DFT results

DFT (r2SCAN) gives Cs2LiY(BH4)6 in Fm-3 a mean vibrational wavenumber of the Cs sublattice of 42 1/cm, a mean vibrational wavenumber of the Li sublattice of 130 1/cm, a mean vibrational wavenumber of the Y sublattice of 148 1/cm, a mean vibrational wavenumber of the B sublattice of 571 1/cm and a mean vibrational wavenumber of the H sublattice of 1320 1/cm.

DFT (r2SCAN) predicts that the Zr 3d core level of Hf₃ZrO₈ in I-42m (reference: zirconium, in space group 194) has a binding energy EB (E_VBM = 0) of 179.51 eV, a BE shift of 0.71 eV, an initial-state contribution to the core-level shift of -1.38 eV and a final-state contribution to the core-level shift of 2.09 eV.

DFT (r2SCAN) gives SbB3O6 in C2 a dimensionless Fröhlich hole–LO-phonon coupling strength of 5.2 and an electron Fröhlich coupling constant of 2.7.

hybrid DFT (HSE06) gives the Nb 3d5/2 core level of Ni₄Nb₂O₉ in Pbcn a binding energy EB (E_VBM = 0) of 203.57 eV.

r2SCAN+U predicts that mullite-type Bi₂Fe₄O₉ (remark: without LO-TO splitting) has a highest phonon wavenumber at q = 0 (without LO–TO splitting) of 821 1/cm. Experiment gives Bi2Fe4O9 (Pbam) a highest zone-centre phonon of 812 cm⁻¹ (FTIR powder absorption).

HSE06 with spin–orbit coupling predicts that n-type carriers in CaAl₂Ge₂ in P-3m1 has a 600 K Seebeck coefficient when doped to 1e+18 carriers per cubic centimeter of -75 uV/K, a 600 K Seebeck coefficient when doped to 1e+19 carriers per cubic centimeter of -81 uV/K, a 600 K Seebeck coefficient when doped to 1e+20 carriers per cubic centimeter of -111 uV/K and a 600 K Seebeck coefficient when doped to 1e+21 carriers per cubic centimeter of -55 uV/K.

DFT (r2SCAN) gives SrZrWO₆ in P-31c a u_rms of O along c at 298 K of 0.100 angstrom and an rms displacement of O perpendicular to c at 298 K of 0.104 angstrom.

DFT (r2SCAN) predicts that BiScO₃ in R3c has a largest linear electro-optic coefficient of 14.9 pm/V, a maximum electro-optic figure of merit n³r of 186 pm/V and a maximum n³r/ε with ε along the applied field of 6.20 pm/V.

r2SCAN+rVV10 predicts that BaMgS₂ in Pmmn (600 K) has an ω at 50% κph accumulation of 49 1/cm and an ω at 90% κph accumulation of 245 1/cm.

PBEsol with spin–orbit coupling gives Heusler ScPd₂Sn in Fm-3m an EPC constant λ of 0.75, a relative contribution of the three lowest phonon branches to λ of 68 %, a superconducting critical temperature Tc of 2.5 K, an anisotropic Tc of 2.8 K, a superconducting transition temperature from the McMillan formula of 2.7 K and a Tc (Allen-Dynes) of 2.8 K. Measurements on it find an electron–phonon coupling constant of 0.52 (polycrystal, by McMillan's formula, inverted McMillan formula from Tc and the Debye temperature) and a superconducting temperature of 2.25 K (BiF3 type).

r2SCAN+rVV10 and r2SCAN predicts that Rb₂Te₅ in C2/m has a frequency of the strongest IR mode of 85 1/cm, a maximum IR mode intensity of 377 km/mol, a total IR intensity of 904 km/mol and a highest LO frequency of the IR-active modes of 169 1/cm.

DFT (r2SCAN) gives CsC₄O₃N₂H₄I in P-1 an ε∞ of 2.63, an ionic part of the relative permittivity of 2.01, an index of refraction of 1.62, a birefringence of 0.172, an optical reflectivity at photon energies below Eg of 0.056 and an electronic polarizability of 20.0 Å³ per formula unit.

r2SCAN with spin–orbit coupling gives hole carriers in Pt₂CdZn in P4/mmm (remark: The undoped crystal's own electrons and holes change the coefficient by 10 μV/K or more up to 10²¹ per cm³ at 300 K, up to 10²¹ at 600 K and up to 10²¹ at 900 K, and the second set's often at heavier doping and lower temperature too. Those values hang on the overlap, and on giving electrons and holes the same relaxation time) a 300 K Seebeck coefficient when doped to 1e+18 carriers per cubic centimeter of 0 uV/K, a 300 K Seebeck coefficient when doped to 1e+19 carriers per cubic centimeter of 0 uV/K, a 300 K Seebeck coefficient when doped to 1e+20 carriers per cubic centimeter of 0 uV/K and a 300 K Seebeck coefficient when doped to 1e+21 carriers per cubic centimeter of 0 uV/K.

DFT (r2SCAN) predicts that BaAgF₄ in I4/mcm has a square root of the per-axis mean-square displacement (MSD) of Ag at 298 K of 0.117 angstrom, a square root of the per-axis mean-square displacement (MSD) of Ba at 298 K of 0.107 angstrom and a square root of the per-axis mean-square displacement (MSD) of F at 298 K of 0.164 angstrom.

r2SCAN+rVV10 predicts that CaSnSe₃ in R-3 (600 K) has a grain-interior phonon thermal conductivity parallel to a at 100 nm grain size of 1.1 W/(m·K), a lattice thermal conductivity along the b axis within a single 100 nm grain of 1.1 W/(m·K) and an intragrain lattice thermal conductivity along c for a grain size of 100 nm of 0.99 W/(m·K).

r2SCAN with spin–orbit coupling predicts that n-type carriers in BiMg₂VO₆ in Cmcm has a maximum power factor divided by relaxation time at room temperature of 10 ×10¹⁰ W/(m K² s), a maximum power factor divided by relaxation time at 600 K of 18 ×10¹⁰ W/(m K² s) and a maximum power factor divided by relaxation time at 900 K of 21 ×10¹⁰ W/(m K² s).

DFT (r2SCAN) gives Rb₂Pd₃S₄ in Fmmm (600 K) a grain-interior phonon thermal conductivity parallel to a at 100 nm grain size of 1.4 W/(m·K), a lattice thermal conductivity along the b axis within a single 100 nm grain of 1.3 W/(m·K) and an intragrain lattice thermal conductivity along c for a grain size of 100 nm of 0.21 W/(m·K).

DFT (r2SCAN) gives PbBi₂Ta₂O₉ in Cmcm (remark: has imaginary modes) a most negative phonon frequency of -45 1/cm, a phonon cut-off frequency ν_max of 921 1/cm and a highest zone-center longitudinal optical phonon frequency of 921 1/cm.

r2SCAN+rVV10 predicts that MgIn4SnSe8 in R3m has a mean onsite force constant of the magnesium atoms of 77 N/m, a mean onsite force constant of the indium atoms of 95 N/m, a mean onsite force constant of the tin atoms of 91 N/m and a mean onsite force constant of the selenium atoms of 91 N/m.

PBEsol with spin–orbit coupling gives half-Heusler MgNiBi a superconducting critical temperature Tc at μ* = 0.10 of 0.00 K and a superconducting critical temperature Tc at μ* = 0.16 of 0.00 K.

DFT (r2SCAN) predicts that Eu2BN2Br in R-3m (at 300 K) has a lattice thermal conductivity (κl) along [100] of 5.7 W/(m·K), a lattice contribution to the b-axis thermal conductivity of 5.7 W/(m·K) and a lattice part of the thermal conductivity along c of 2.7 W/(m·K).

DFT (r2SCAN) gives Ba₃SrMg₄F₁₆ in Cm (remark: signs depend on the cell's orientation) a piezoelectric tensor component e11 of 0.49 C/m2, a piezoelectric tensor component e12 of 0.16 C/m2, a piezoelectric tensor component e13 of -1.05 C/m2, a piezoelectric tensor component e15 of 0.12 C/m2, a piezoelectric tensor component e24 of 0.03 C/m2 and a piezoelectric tensor component e26 of 0.09 C/m2.

r2SCAN+rVV10 predicts that TiP₂S₈ in P-4n2 has a mean vibrational wavenumber of the Ti sublattice of 253 1/cm, a mean vibrational wavenumber of the P sublattice of 399 1/cm and a mean vibrational wavenumber of the S sublattice of 249 1/cm.

DFT (r2SCAN) predicts that MnGa2S4 in I-4 (at 600 K) has a grain-interior phonon thermal conductivity parallel to a at 100 nm grain size of 2.7 W/(m·K), a lattice thermal conductivity along the b axis within a single 100 nm grain of 2.7 W/(m·K) and an intragrain lattice thermal conductivity along c for a grain size of 100 nm of 4.0 W/(m·K).